compound & space group & system & functional & mean atomic volume [Å3/atom] & expt. \\
\hline
BiSb3Se2Te4 & Imm2 & - & DFT-PBEsol & 29 & - \\
CaAl2ZrO6 & R32 & - & DFT-PBEsol & 10 & - \\
TiPd3Al2 & P-3m1 & - & EAM (force field) & 16 & - \\
TiNbCrN3 & P3m1 & - & PET-OMat-S (machine-learned potential) & 10 & - \\
theta-aluminum oxide & - & at 2.5 GPa & rigid-ion Morse (force field) & 9 & Al2O3 (C2/m) at ambient pressure: volume 9.37 Å³/atom (diffraction) \\
rock-salt thulium arsenide & - & - & DFT-r2SCAN & 24 & volume 23.28 Å³/atom (diffraction) \\
gallium arsenide (GaAs) & - & - & GFN1-xTB (tight binding) & 24 & volume 22.59 Å³/atom (diffraction) \\
AlGaSb2 & P3m1 & - & PET-OMAD-S (machine-learned potential) & 29 & - \\